Crystal	Symmetry	System	experiment	Method	Remark	Highest optical phonon frequency at Γ [cm^-1]
tetragonal RbKSe	P4/nmm, no. 129	-	-	PBEsol	without LO-TO splitting	153
Mg2IrPtCu4	I4/mmm	-	-	r2SCAN	without LO-TO splitting	333
tetragonal K2YbCl4	I4/mmm, no. 139	-	-	PET-OMat-S (machine-learned potential)	without LO-TO splitting	271
tetragonal Sc3Au2Zn	P4/mmm, no. 123	-	-	r2SCAN	without LO-TO splitting	239
trigonal CdIr2Sn2	P-3m1, no. 164	+3% biaxial (0001) strain at constant perpendicular cell length	-	HSE06	without LO-TO splitting	187
BCl3	P63/m	at 4 GPa	-	PBEsol+D3	without LO-TO splitting	945
tetragonal YAgZnAl2	I4mm, no. 107	-	-	MACE-MPA-0 (machine-learned potential)	without LO-TO splitting	265
Si3CO8	C2	-	-	SevenNet-0 (machine-learned potential)	without LO-TO splitting	1171
rhombohedral CdAl4As4Te	R3m, no. 160	-	-	PET-OMAD-S (machine-learned potential)	without LO-TO splitting	359
monoclinic KO2Cl	C2/c, no. 15	-	-	MACE-MPA-0 (machine-learned potential)	without LO-TO splitting	792
tetragonal FrRb2TaO4	I-42m, no. 121	-	-	HSE06	without LO-TO splitting	844
CdI2-type palladium ditelluride	-	uniaxial strain ∥ [11-20]: +2%	-	rev-vdW-DF2	without LO-TO splitting	177
BeZn3Te4	P-43m	+3% biaxial strain in the (001) plane	-	r2SCAN	without LO-TO splitting	391
CsIF	I4/mmm	-	-	LDA	without LO-TO splitting	276
CuAuCdGeS3Te	P1	at 2 GPa	-	HSE06	without LO-TO splitting	383
trigonal K3HCl2	P-3m1, no. 164	uniaxial strain ∥ [11-20]: -1.5%	-	PBEsol	without LO-TO splitting	619
beta-diarsenic tritelluride	R-3m, no. 166	-4.5% [0001] uniaxial strain, lateral dimensions fixed	unstrained As2Te3 (R-3m): highest zone-centre phonon 198.3 cm⁻¹ (powder, 295 K, Raman scattering)	CHGNet 0.3.0+D3(BJ) (machine-learned potential)	without LO-TO splitting	145
cotunnite HfO2	Pnma	-2% uniaxial strain along [010]	unstrained HfO2 (monoclinic, P21/c): highest zone-centre phonon 774 cm⁻¹ (highest Raman-active mode, Raman spectroscopy)	r2SCAN	without LO-TO splitting	712
CsCl-type PdIn	-	-2% equibiaxial strain in (111)	-	PET-MAD-S 1.6 (machine-learned potential)	without LO-TO splitting	153
cubic ZrCuIn	F-43m, no. 216	-	-	GAM	without LO-TO splitting	212
Ca2ScAuO6	Fm-3m	-	-	MACE-MPA-0 (machine-learned potential)	without LO-TO splitting	762
trigonal Ni2Cu2Ge	P-3m1, no. 164	-	-	SevenNet-0 (machine-learned potential)	without LO-TO splitting	278
delafossite LaCuO2	R-3m, no. 166	-	highest zone-centre phonon 652 cm⁻¹ (3-layer polytype, powder, Raman)	PBEsol	without LO-TO splitting	648
cubic MgAuIn	F-43m, no. 216	-	-	r2SCAN	without LO-TO splitting	206
rhombohedral BeCd2ZnSe4	R3m, no. 160	in the unit cell of BeCd2ZnS4	-	r2SCAN	without LO-TO splitting	599
rhombohedral KRhF6	R-3, no. 148	pressure: 5 GPa	-	PET-OMat-S (machine-learned potential)	without LO-TO splitting	625
Cs2TiF6	P-3m1	-	-	PBEsol	without LO-TO splitting	579
LiAg2Al3O6	C2/m	-	-	r2SCAN	without LO-TO splitting	735
CaMgBiH	P4/nmm	-	-	LDA+SOC	without LO-TO splitting	785
monoclinic Ir4Cd4AlB	C2/m, no. 12	-	-	r2SCAN	without LO-TO splitting	692
ε-FeSi	P213	-	highest zone-centre phonon 436 cm⁻¹ (cubic B20, Raman scattering)	PET-OMAD-S (machine-learned potential)	without LO-TO splitting	467
tetragonal GaAl4N2As3	I-4m2, no. 119	-	-	PET-OMat-S (machine-learned potential)	without LO-TO splitting	525